DFT results

When ordered Sn0.5Si0.5O2 (No. 65) is calculated with SevenNet-0+D3(BJ) (machine-learned potential), the formation energy from the elements is -2.16 eV atom⁻¹.

When the (001) face of ordered Ge0.5Sn0.5O2 (No. 14) (7.7 Å thick) is calculated with PBE+D3 (remark: doubtful: it includes the strain energy of another functional's geometry), the surface energy γ is 1.59 J/m².

When a 2D form of GeSb2S2Te2 (No. 160) (1 monolayer) is calculated with DFT (LDA), the formation energy from the elements is -0.15 eV atom⁻¹.

We ran r2SCAN+rVV10 on 3C-gallium monophosphide and found that its V/N is 20.1 Å3/atom. Experimentally, GaP (F-43m) has a volume of 20.24 Å³/atom (diffraction).

We ran DFT (PBEsol) on the (11-20) surface of Zn2SSe (R3m) (3.9 Å film) and found that its electron affinity (EA) is 3.29 eV.

We ran DFT (PBE) on the (110) surface of B2 IrAl (Pm-3m) (12.7 Å film) and found that its work function Φ is 5.00 eV.

We ran DFT (LDA) on the (010) surface of Sb4Se3Te3 (C2/m) (8.3 Å film) and found that its IP is 5.11 eV.

When the (11-20) face of CoAg (No. 187) (5.3 Å thick) is calculated with optB88-vdW, the work function Φ is 4.29 eV.

When the (0001) face of Co3Si (No. 194) (3.9 Å thick) is calculated with MACE-MPA-0 (machine-learned potential), the surface energy γ is 1.99 J/m².

When the (100) face of PtNiSi (No. 119) (3.9 Å thick) is calculated with DFT (PBEsol), the calculated electronic band gap is 0.00 eV. Experiment gives bulk PtNiSi (P-62m) a band gap of 0 eV (metallic, no gap).

We ran DFT (PBEsol) on MgZn5O6 (Cm) (remark: doubtful: it includes the strain energy of another functional's geometry) and found that its formation energy from the elements is -1.66 eV atom⁻¹.

We ran DFT (PBEsol) on the (100) face of RbO (No. 71) (6.2 Å thick) and found that its electron affinity (EA) is 1.23 eV.

We ran HSE06@PBE on Li2BiSbO6 (R3) and found that its calculated electronic band gap is 3.07 eV.

We ran HSE06@PBE on a sheet of H4MgCdO4 (C2/m) (2 layers) and found that its IP is 5.38 eV.

We ran DFT (PBE) on the (110) face of indium mononitride (No. 216) (5.3 Å thick) and found that its IP is 5.14 eV.

We ran MACE-MPA-0 (machine-learned potential) on a neutral vacant vanadium site in VNbC2 (No. 187) (36-atom simulation cell, with respect to the elemental phases) and found that its E_form is 4.67 eV.

We ran DFT (r2SCAN) on neutral Zr on the Ti site in ordered Zr0.5Ti0.5Si (No. 26) (32-atom simulation cell, with respect to the elemental phases) and found that its E_form is -0.41 eV.

When Cu3TaSeS3 (No. 160) is calculated with DFT (PBE), the longitudinal sound velocity vl (polycrystalline) is 3.666 km s⁻¹, the isotropic aggregate VS is 2.153 km s⁻¹ and the Debye temperature from elastic constants is 253.8 K.

We ran r2SCAN+SOC on the (100) surface of Sr3Hg2 (P4/mbm) (13.7 Å film) and found that its work function Φ is 2.76 eV.

When the (010) face of titanium monosilicide (No. 65) (8.3 Å thick) is calculated with LDA (VWN), the D(E) averaged from about 0.2 eV below to about 0.2 eV above EF is 0.867 states/eV per atom.

When ordered Ta0.75Nb0.25As1.5P0.5 (No. 8) is calculated with DFT (PBE), the theoretical density is 8.903 g/cm^3, the mean distance to the closest neighbouring atom is 2.588 angstrom, the a-axis lattice constant is 9.300 angstrom, the b-axis length is 3.379 angstrom, the unit-cell parameter c is 13.73 angstrom and the conventional-cell β is 97.26 °.

We ran DFT (PBEsol) on KLaZrTiO6 (No. 82) and found that its orientationally averaged effective hole mass (harmonic average) is 1.227 m_0.

We ran LAK on La2Zn6SnGe2 (No. 38) and found that its D(E) averaged from about 0.4 eV below to about 0.4 eV above EF is 0.157 states/eV per atom.

We ran hybrid DFT (HSE06) on the (0001) face of α-quartz germanium oxide (No. 152) (17.1 Å thick) and found that its calculated electronic band gap is 5.09 eV. Experiment gives bulk GeO2 (hexagonal, quartz type, P3121) a band gap of 6.6 eV.